Computed values

PET-MAD-S 1.6 (machine-learned potential) predicts that Ti2ZrHfO8 (space group C222, No. 21) (-1.5% uniaxial strain along [010]) has an average volume per atom of 12.7 Å^3/atom. PET-OMat-S (machine-learned potential) gives CdSnSb2 (space group I-42d) a formation energy per atom of -0.03 eV/atom. r²SCAN predicts that PbSn2SiGe4 (space group Pm, No. 6) has an average volume per atom of 27.5 Å^3/atom. WC predicts that InYN2 (space group R-3m, No. 166) has a me* of 0.16 m₀. PBEsol gives Al2NiRu (space group P4/mmm, No. 123) (+1% biaxial strain in the (110) plane) a density of states within about 0.2 eV of the Fermi energy of 0.355 states/eV per atom, an average band velocity magnitude at EF of 5.267 10⁵ m/s, a strain energy of 2.869 meV atom⁻¹ and an average in-plane stress (tensile positive) of 3.863 GPa. PET-OMat-S+D3(BJ) (machine-learned potential) gives HfSeS (space group P-3m1, No. 164) (-1.5% biaxial strain in the (0001) plane) an average volume per atom of 22.3 Å^3/atom. PBE gives Al2RuBiO6 (space group R3, No. 146) a density of states within about 0.2 eV of the Fermi energy of 0.424 states/eV per atom, a spin polarisation of the electronic states near the Fermi level of -93.90 % and a largest atomic spin magnetic moment of 0.727 μ_B. r²SCAN predicts that Al5InP2As4 (space group Pmm2, No. 25) (+2.4% biaxial strain in the (010) plane, other dimensions held) has a me* of 0.32 m₀. PBE predicts that Ge2SiN4 (space group Imma) (-3% biaxial strain in the (001) plane) has a distance from germanium to the furthest atom in its first coordination sphere of 2.030 angstrom and an out-of-plane strain normal to (001) of 2.456 %. PBEsol predicts that L12 Al3Lu (space group Pm-3m, No. 221) (+2% biaxial strain in the (001) plane, other dimensions held) has an average nearest-neighbor distance ⟨dNN⟩ of 2.974 angstrom, a shortest Lu–neighbor distance in the first coordination shell of 2.974 angstrom and a distance from lutetium to the furthest atom in its first coordination sphere of 3.004 angstrom. PBEsol gives SiC (space group P6_3/mmc, No. 194) a formation energy per atom of 0.44 eV/atom. In experiments on SiC (cubic, beta, F-43m), the formation enthalpy is -65.3 kJ/mol (298.15 K). rigid-ion Morse (force field) predicts that Ruddlesden–Popper Ti2Sr3O7 (space group I4/mmm, No. 139) has an average volume per atom of 13.1 Å^3/atom. When it is measured, the volume is 12.92 Å³/atom (diffraction). PET-MAD-S 1.6 (machine-learned potential) gives stannite SnHgCu2Se4 (+4.5% shear strain between [100] and [001]) a strain energy of 3.991 meV atom⁻¹ and a shear stress τ of 1.222 GPa. PBE predicts that TaAlO4 (space group I4_1md, No. 109) has an average volume per atom of 10.6 Å^3/atom. In the lab, TaAlO4 (C2/m) shows a volume of 11.73 Å³/atom (diffraction). r²SCAN gives CuRh (space group P3m1, No. 156) a density of states within about 0.2 eV of the Fermi energy of 0.990 states/eV per atom and an average band velocity magnitude at EF of 3.600 10⁵ m/s. PBEsol predicts that a two-dimensional (2D) nanosheet of FeMgClBr3 (+2% uniaxial strain in its plane, at right angles to a shortest lattice vector) has a magnetic moment per atom of 0.67 μB per atom.